At the revPBE level, ceria (CeO2) (space group Fm-3m) (remark: without LO-TO splitting) shows a highest Γ-point phonon frequency of 408 1/cm. Measurements on it find a highest zone-centre phonon of 464 cm⁻¹ (cubic fluorite, ceramic, 300 K, Raman scattering). At the r²SCAN+D4 level, matlockite-type BaClF (space group P4/nmm) shows a ΔH_f of -3.68 eV per atom. According to G0W0 from HSE06, Br9Rb3Sb2 (space group P-3m1) (geometry: r2SCAN-rVV10) has a calculated bandgap energy of 3.31 eV. In experiments on Br9Rb3Sb2 (P-3m1), the optical gap is 2.48 eV. According to DFT-HSE06, akimotoite (MgSiO3) (space group R-3) has a ΔH_f of -2.83 eV per atom. Measurements on it find a formation enthalpy of -1509 kJ/mol (akimotoite, 298 K).